PBE+D3(BJ) gives Mo$_2$S$_8$TaW (space group P$\bar{6}$m2) an a of 3.189 Å, a c-axis lattice parameter of 24.06 Å, a density ρ of 6.372 g cm⁻³ and a mean NN distance of 2.418 Å.
PBE+D3(BJ) predicts that 1T-Se$_2$Sn (space group P$\bar{3}$m1) (ε$_{biax}$ = +1% in the (0001) plane) has an a of 3.873 Å, a c-axis lattice parameter of 5.928 Å, a density ρ of 5.966 g cm⁻³, a mean NN distance of 2.737 Å, a shortest center-to-vertex distance in the Sn coordination polyhedron of 2.737 Å and a first-shell Sn bond distance (max.) of 2.737 Å. When unstrained Se2Sn (CdI2 type (C6), P-3m1) is measured, a = 3.811 Å. When unstrained Se2Sn (trigonal, P-3m1) is measured, the density is 6.01 g/cm³.
DFT (PBEsol) predicts that O$_4$TaTi (space group Cmmm) (at a pressure of 10 GPa) has an a of 6.544 Å, a b-axis length of 6.661 Å, a c-axis lattice parameter of 2.942 Å, a density ρ of 7.583 g cm⁻³, a mean NN distance of 1.964 Å and a shortest center-to-vertex distance in the O coordination polyhedron of 1.962 Å.
DFT (PBEsol) predicts that RhAuCd4 (space group I422) has an a of 6.469 Å, a c-axis lattice parameter of 5.602 Å, a density ρ of 10.62 g cm⁻³ and a mean NN distance of 2.777 Å.
DFT (PBEsol) gives Zn2SiO4 (space group I-42d) (+3.6% uniaxial strain along [001]) an a of 6.926 Å, a c-axis lattice parameter of 6.670 Å, a density ρ of 4.626 g cm⁻³, a mean NN distance of 1.740 Å, a shortest center-to-vertex distance in the O coordination polyhedron of 1.651 Å and a first-shell O bond distance (max.) of 1.651 Å. In experiments on unstrained Zn2SiO4 (I-42d), a = 7.007, c = 6.464 Å (diffraction structure refinement). In experiments on unstrained Zn2SiO4 (willemite, R-3), the density is 4 g/cm³ (specific gravity of mineral).
DFT (PBEsol) predicts that CoCuAl3 (space group I4mm) (+2% biaxial strain in the (001) plane) has an a of 2.896 Å, a c-axis lattice parameter of 15.54 Å, a density ρ of 5.186 g cm⁻³, a mean NN distance of 2.496 Å, a shortest center-to-vertex distance in the Co coordination polyhedron of 2.449 Å and a first-shell Co bond distance (max.) of 2.471 Å.
DFT (PBE) predicts that ClNZr$_2$ (space group P$\bar{6}$m2) (ε$_{biax}$ = +1.2% in the (0001) plane) has an a of 3.187 Å, a c-axis lattice parameter of 7.047 Å, a density ρ of 6.210 g cm⁻³, a mean NN distance of 2.453 Å, a shortest center-to-vertex distance in the Zr coordination polyhedron of 2.348 Å and a first-shell Zr bond distance (max.) of 2.348 Å.
DFT (PBE) gives B$_4$Ho$_2$Ni$_{13}$Pr$_2$ (space group Cmmm) an a of 12.00 Å, a b-axis length of 12.30 Å and a c-axis lattice parameter of 3.901 Å.
DFT (PBEsol) predicts that GaInO$_6$Sc$_2$ (space group P$\bar{3}$m1) (ε$_{biax}$ = -1% in the (0001) plane) has an a of 3.334 Å, a c-axis lattice parameter of 12.48 Å, a density ρ of 5.119 g cm⁻³, a mean NN distance of 2.054 Å, a shortest center-to-vertex distance in the Ga coordination polyhedron of 2.130 Å and a first-shell Ga bond distance (max.) of 2.130 Å.
DFT (PBEsol) predicts that MgZn5O6 (space group R3) has an a of 5.610 Å, a c-axis lattice parameter of 15.61 Å, a density ρ of 5.237 g cm⁻³ and a mean NN distance of 1.969 Å.
DFT (PBE) predicts that Ag$_3$In$_3$Li$_2$ (space group Cm) (ε$_{biax}$ = +1.5% in the (001) plane) has an a of 8.973 Å, a b-axis length of 4.560 Å, a c-axis lattice parameter of 8.900 Å, a density ρ of 7.208 g cm⁻³, a mean NN distance of 2.874 Å and a shortest center-to-vertex distance in the In coordination polyhedron of 2.820 Å.
DFT (PBEsol) predicts that a freestanding sheet of MoReTe$_4$ has an a of 3.348 Å, a b-axis length of 6.167 Å, a mean NN distance of 2.677 Å and an out-of-plane distance between the outermost atoms of 4.023 Å.
DFT (PBEsol) gives TlInClBr (space group P4mm) an a of 3.825 Å, a c-axis lattice parameter of 7.639 Å, a density ρ of 6.457 g cm⁻³ and a mean NN distance of 3.277 Å.
DFT (PBE) gives Co$_3$Ni$_2$Si$_{10}$ (space group Immm) (uniaxial strain ∥ [100]: +2.4%) an a of 3.885 Å, a b-axis length of 5.311 Å, a c-axis lattice parameter of 19.03 Å, a density ρ of 4.862 g cm⁻³, a mean NN distance of 2.305 Å and a shortest center-to-vertex distance in the Ni coordination polyhedron of 2.341 Å.
DFT (PBEsol) predicts that AlO$_3$Y (space group R$\bar{3}$c) has an a of 5.257 Å, a c-axis lattice parameter of 12.60 Å, a density ρ of 5.417 g cm⁻³, a mean NN distance of 1.956 Å and a smallest separation between any aluminum atom and another atom of 1.888 Å. Experiment gives AlO3Y (orthorhombic, Pnma) a density of 5.35 g/cm³ (single crystal, undoped).
DFT (PBE) gives NaLiSO (space group P3m1) (at 10 GPa) an a of 3.757 Å, a c-axis lattice parameter of 8.946 Å, a density ρ of 2.369 g cm⁻³, a mean NN distance of 1.933 Å, a shortest center-to-vertex distance in the Na coordination polyhedron of 2.193 Å and a first-shell Na bond distance (max.) of 2.625 Å.
DFT (PBEsol) gives Al$_2$B$_6$Fe (space group C2/m) an a of 8.115 Å, a b-axis length of 2.968 Å, a c-axis lattice parameter of 6.105 Å, a density ρ of 3.973 g cm⁻³, a mean NN distance of 1.908 Å and a β (conventional cell) of 96.82 deg.
r2SCAN meta-GGA gives Sc4O3S3 (space group P2/m) (at 16 GPa) (remark: doubtful: the cell's symmetry or starting geometry may have kept it from a lower structure) an a of 5.994 Å, a b-axis length of 3.237 Å, a c-axis lattice parameter of 7.163 Å, a density ρ of 3.951 g cm⁻³, a mean NN distance of 2.184 Å and a shortest center-to-vertex distance in the O coordination polyhedron of 2.023 Å.
DFT (PBE) gives NbO$_5$Ta (space group Cmcm) an a of 7.462 Å, a b-axis length of 9.632 Å, a c-axis lattice parameter of 7.466 Å, a density ρ of 4.380 g cm⁻³ and a mean NN distance of 1.916 Å.
r²SCAN+D3(BJ) predicts that Se$_2$Zr (space group P2$_1$/c) has an a of 6.375 Å, a b-axis length of 6.723 Å, a c-axis lattice parameter of 6.581 Å, a density ρ of 5.938 g cm⁻³, a mean NN distance of 2.670 Å and a β (conventional cell) of 98.81 deg. Measurements on Se2Zr (hexagonal, P-3m1) find a density of 5.48 g/cm³.
DFT (PBEsol) predicts that O$_3$PbS (space group P2$_1$/m) has an a of 4.481 Å, a b-axis length of 5.324 Å, a c-axis lattice parameter of 6.314 Å, a density ρ of 6.582 g cm⁻³, a mean NN distance of 1.751 Å and a β (conventional cell) of 105.8 deg. As measured, O3PbS (P21/m) has a = 4.542, b = 5.333, c = 6.413 Å (single crystal, X-ray diffraction, on the paper's own axes) and a density of 6.37 g/cm³ (scotlandite, measured specific gravity).
PBE+D3(BJ) predicts that Ga$_4$S$_2$SeTe (space group P3m1) has an a of 3.771 Å, a c-axis lattice parameter of 15.76 Å, a density ρ of 4.704 g cm⁻³ and a mean NN distance of 2.443 Å.
PBE+U gives Ba$_4$Ni$_6$O$_{16}$S (space group Fmm2) an a of 13.83 Å, a b-axis length of 13.85 Å and a c-axis lattice parameter of 9.800 Å.
DFT (PBEsol) gives MnFe2Co4Ni5 (space group Pmmm) an a of 3.494 Å, a b-axis length of 3.496 Å, a c-axis lattice parameter of 10.38 Å, a density ρ of 9.117 g cm⁻³, a mean NN distance of 2.450 Å and a shortest center-to-vertex distance in the Fe coordination polyhedron of 2.444 Å.